First-principles data

zircon-type ZrSiO4 by r2SCAN, harmonic -> softest optical mode frequency at the Γ point (r2SCAN, negative for an unstable mode) 138 cm-1, largest vibrational wavenumber at the Brillouin-zone centre (r2SCAN, LO shift omitted) 1011 cm-1, ω_min at cell-doubling q-points (r2SCAN, negative if imaginary) 101 cm-1, r2SCAN most negative phonon frequency (0 if no imaginary modes) 0 cm-1, maximum phonon energy ħω_max (r²SCAN) 1107 cm-1, average phonon frequency ⟨ω⟩ calculated with r2SCAN 477 cm-1 [measured: highest zone-centre phonon 1008 cm⁻¹ (zircon, tetragonal, Raman spectroscopy)]
layered α-lithium aluminum oxide by r2SCAN, harmonic -> softest optical mode frequency at the Γ point (r2SCAN, negative for an unstable mode) 258 cm-1, largest vibrational wavenumber at the Brillouin-zone centre (r2SCAN, LO shift omitted) 733 cm-1, ω_min at cell-doubling q-points (r2SCAN, negative if imaginary) 110 cm-1, r2SCAN most negative phonon frequency (0 if no imaginary modes) 0 cm-1, maximum phonon energy ħω_max (r²SCAN) 856 cm-1, average phonon frequency ⟨ω⟩ calculated with r2SCAN 459 cm-1
MgAl2SiN4 in Pmn21 by r2SCAN, harmonic -> softest optical mode frequency at the Γ point (r2SCAN, negative for an unstable mode) 230 cm-1, largest vibrational wavenumber at the Brillouin-zone centre (r2SCAN, LO shift omitted) 889 cm-1, ω_min at cell-doubling q-points (r2SCAN, negative if imaginary) 161 cm-1, r2SCAN most negative phonon frequency (0 if no imaginary modes) 0 cm-1, maximum phonon energy ħω_max (r²SCAN) 983 cm-1, average phonon frequency ⟨ω⟩ calculated with r2SCAN 532 cm-1
AgAl(SO4)2 in C2/m by r2SCAN+rVV10, harmonic -> softest optical mode frequency at the Γ point (r2SCAN, negative for an unstable mode) 61 cm-1, largest vibrational wavenumber at the Brillouin-zone centre (r2SCAN, LO shift omitted) 1295 cm-1, ω_min at cell-doubling q-points (r2SCAN, negative if imaginary) -27 cm-1, r2SCAN most negative phonon frequency (0 if no imaginary modes) -27 cm-1, maximum phonon energy ħω_max (r²SCAN) 1306 cm-1
ThMoSi2 in Pnma by r2SCAN, harmonic -> softest optical mode frequency at the Γ point (r2SCAN, negative for an unstable mode) 81 cm-1, largest vibrational wavenumber at the Brillouin-zone centre (r2SCAN, LO shift omitted) 399 cm-1, ω_min at cell-doubling q-points (r2SCAN, negative if imaginary) 51 cm-1, r2SCAN most negative phonon frequency (0 if no imaginary modes) 0 cm-1, maximum phonon energy ħω_max (r²SCAN) 418 cm-1, average phonon frequency ⟨ω⟩ calculated with r2SCAN 222 cm-1